First-principles data

orthorhombic V<sub>4</sub>MoWMnFe (space group Pmm2), 1 + 1 superlattice by PBEsol => D<sub>calc</sub> 9.637 g/cm3, average nearest-neighbor distance 2.483 Å, lattice constant a 2.951 Å, b-axis lattice constant 4.175 Å, c lattice constant 8.313 Å, average distance d<sub>avg</sub> from Mo to the 14 nearest atoms 2.754 Å
hexagonal CrMoP<sub>2</sub> (space group P-6m2), 4 + 4 superlattice by r2SCAN => D<sub>calc</sub> 6.526 g/cm3, average nearest-neighbor distance 2.375 Å, lattice constant a 3.166 Å, c lattice constant 24.60 Å, average distance d<sub>avg</sub> from Mo to the 6 nearest atoms 2.447 Å, average distance d<sub>avg</sub> from Cr to the 6 nearest atoms 2.333 Å
CsCdBr3 (space group P63/mmc) by HSE06 => D<sub>calc</sub> 4.412 g/cm3, average nearest-neighbor distance 3.017 Å, lattice constant a 7.843 Å, c lattice constant 6.853 Å, average distance d<sub>avg</sub> from Cd to the 6 nearest atoms 2.791 Å; vs observed: density 4.77 g/cm³ (hexagonal), a = 7.681, c = 6.726 Å (hexagonal)
tetragonal Hf<sub>2</sub>TaNbMn<sub>4</sub> (space group P4/mmm), 1 + 1 superlattice by r2SCAN => D<sub>calc</sub> 11.91 g/cm3, average nearest-neighbor distance 2.659 Å, lattice constant a 3.091 Å, c lattice constant 12.41 Å, average distance d<sub>avg</sub> from Ta to the 8 nearest atoms 2.641 Å, average distance d<sub>avg</sub> from Nb to the 8 nearest atoms 2.640 Å
Li2MnBr2Cl2 (space group Cmmm), 1 + 1 superlattice by PBEsol => D<sub>calc</sub> 3.368 g/cm3, average nearest-neighbor distance 2.561 Å, lattice constant a 7.787 Å, b-axis lattice constant 10.13 Å, c lattice constant 3.744 Å, average distance d<sub>avg</sub> from Br to the 4 nearest atoms 2.682 Å
Sc2C3N6 (space group C2/m) by r2SCAN => D<sub>calc</sub> 2.885 g/cm3, average nearest-neighbor distance 1.398 Å, lattice constant a 13.64 Å, b-axis lattice constant 3.512 Å, c lattice constant 5.072 Å, lattice parameter β (conventional cell) 95.80 °
monoclinic Y<sub>2</sub>TaNbO<sub>8</sub> (space group P2/c), 2 + 2 superlattice by r2SCAN => D<sub>calc</sub> 6.521 g/cm3, average nearest-neighbor distance 1.959 Å, lattice constant a 5.315 Å, b-axis lattice constant 10.98 Å, c lattice constant 5.077 Å, lattice parameter β (conventional cell) 94.86 °
orthorhombic silicon(IV) sulfide (space group Ibam) by HSE06+D3 => D<sub>calc</sub> 1.955 g/cm3, average nearest-neighbor distance 2.126 Å, lattice constant a 5.564 Å, b-axis lattice constant 10.18 Å, c lattice constant 5.534 Å, average distance d<sub>avg</sub> from S to the 2 nearest atoms 2.126 Å; vs observed: density 2020 kg/m³, or 2.02 g/cm³ (298 K), a = 5.564 Å (structure determination, on the paper's own axes)
tetragonal CaLaTeSe (space group P4mm), 2 + 2 superlattice by r2SCAN => D<sub>calc</sub> 5.240 g/cm3, average nearest-neighbor distance 3.025 Å, lattice constant a 4.424 Å, c lattice constant 12.49 Å, average distance d<sub>avg</sub> from Se to the 6 nearest atoms 3.085 Å, average distance d<sub>avg</sub> from Te to the 6 nearest atoms 3.169 Å
tetragonal CaCdGa<sub>3</sub> (space group I-4m2) by r2SCAN => D<sub>calc</sub> 5.746 g/cm3, average nearest-neighbor distance 2.705 Å, lattice constant a 4.319 Å, c lattice constant 11.21 Å, average distance d<sub>avg</sub> from Cd to the 4 nearest atoms 2.676 Å
Ni2ZrTi (space group C2/m), 2 + 2 superlattice by PBEsol => D<sub>calc</sub> 7.210 g/cm3, average nearest-neighbor distance 2.518 Å, lattice constant a 9.591 Å, b-axis lattice constant 3.109 Å, c lattice constant 7.925 Å, lattice parameter β (conventional cell) 90.20 °
orthorhombic Ti<sub>2</sub>AgAu (space group Pmm2), 1 + 1 superlattice by r2SCAN => D<sub>calc</sub> 9.796 g/cm3, average nearest-neighbor distance 2.849 Å, lattice constant a 2.946 Å, b-axis lattice constant 4.628 Å, c lattice constant 4.980 Å, average distance d<sub>avg</sub> from Ag to the 12 nearest atoms 2.884 Å